Simulation summary

We ran DFT (PBEsol) on rhombohedral MgHgSe2 [R3m] and found that its computed band gap is 0.21 eV. When C15 CaAl2 [Fd-3m] is calculated with vdW-DF-C09, the computed band gap is 0.00 eV. We ran DFT (PBE) on cubic BN [F-43m] and found that its computed band gap is 4.45 eV. Experimentally, BN (F-43m) has a band gap of 6.1 eV (zinc blende, indirect). We ran PBE+D4 on tetragonal MgZn2O3 [I-4m2] and found that its computed band gap is 1.36 eV. In experiments on MgZn2O3 (alloy, P63mc), the band gap is 3.99 eV (film, optical transmission). We ran DFT (PBE) on ScAuGe [P63mc] (-0.5% biaxial strain in the (0001) plane) and found that its computed band gap is 0.00 eV. We ran GW (G₀W₀@PBE) on ZnSiN2 [R3m] and found that its computed band gap is 1.95 eV. When tetragonal Cs2ClF [P4/mmm] is calculated with r2SCAN meta-GGA, the computed band gap is 5.41 eV. We ran r2SCAN+D3(BJ) on rock-salt CaTe (at 8 GPa) and found that its computed band gap is 1.42 eV. Experiment gives CaTe (Fm-3m) at ambient pressure an optical gap of 4.1 eV. We ran WC on cubic Cu2O [Pn-3m] ((001) plane strained biaxially by +1%) and found that its computed band gap is 0.52 eV. Measurements on unstrained Cu2O (Pn-3m) find a band gap of 2.17 eV (0 K). We ran HSE06 hybrid DFT on Mg2SeS [P4/mmm] and found that its computed band gap is 3.09 eV. When sphalerite-type CdSe is calculated with HSE06@PBE, the computed band gap is 1.37 eV. Experimentally, it has a band gap of 1.7 eV (zincblende, 300 K). We ran optB88-vdW on NaCl ((001) plane strained biaxially by -0.75%) and found that its computed band gap is 5.23 eV. When unstrained NaCl (NaCl structure, Fm-3m) is measured, the band gap is 8.6 eV. We ran GW (G₀W₀@PBE) on rock-salt SrO [Fm-3m] (-2% biaxial strain in the (001) plane) and found that its computed band gap is 4.84 eV. Experimentally, unstrained SrO (NaCl type, Fm-3m) has a band gap of 6.0 eV (approximate). When hexagonal VAs [P6_3/mmc] is calculated with DFT (PBE), the computed band gap is 0.00 eV. When VAs (Pnma) is measured, the band gap is 0 eV (metallic, no gap). We ran PBE+D3 on low quartz (SiO2) ((0001) plane strained biaxially by -2.4%) and found that its computed band gap is 5.97 eV. In the lab, unstrained SiO2 (quartz, P3121) shows a band gap of 9.0 eV (approximate). We ran r2SCAN meta-GGA on trigonal B2NP [P3m1] ((0001) plane strained biaxially by +1.5%) and found that its computed band gap is 0.84 eV. We ran r2SCAN meta-GGA on rhombohedral NaNS3 [R-3c] and found that its computed band gap is 0.00 eV. We ran r2SCAN+D3(BJ) on antifluorite Mg2Si (biaxially strained by -2.4% in the (001) plane, cell otherwise fixed) and found that its computed band gap is 0.29 eV. In the lab, unstrained Mg2Si (antifluorite, Fm-3m) shows a band gap of 0.77 eV (0 K). When rhombohedral AgNO3 [R-3c] (in the unit cell of NaNO3) is calculated with DFT-LDA, the computed band gap is 1.41 eV. We ran TPSS on Sr2ZnN2 [I4/mmm] and found that its computed band gap is 0.75 eV. We ran DFT (PBE) on tetragonal TiSi3C4 [P-4m2] ((001) plane strained biaxially by -1%) and found that its computed band gap is 1.02 eV. We ran GW (G₀W₀@PBE) on CdTe and found that its computed band gap is 1.43 eV. In the lab, it shows a band gap of 1.5 eV (sphalerite, at Γ). We ran GW (G₀W₀@PBE) on CaC2-type SrC2 and found that its computed band gap is 3.53 eV. We ran optB88-vdW on beta-Ga2O3 [C2/m] and found that its computed band gap is 2.20 eV. Measurements on it find a band gap of 4.8 eV (β, 298 K).